Calculated properties

orthorhombic NiGe [Pnma]
functional: DFT (PBEsol)
average volume per atom: 13.1 Å³ per atom
experiment: volume = 13.40 Å³/atom (diffraction)

Ba2AlTaO6 [Fm-3m], at 8 GPa
functional: r2SCAN meta-GGA
static relative permittivity: 19.4

beta-TaNO, +2% biaxial strain in the (001) plane, other dimensions held
functional: HSE06 hybrid DFT
theoretical lowest direct band-gap energy E$_{dir}$: 3.278 eV
experiment: unstrained TaNO (P21/c): smallest direct gap = 2.67 eV (powder, optical)

Al$_3$P$_2$As [P3m1, no. 156]
functional: r2SCAN meta-GGA
E$_f$: -0.70 eV per atom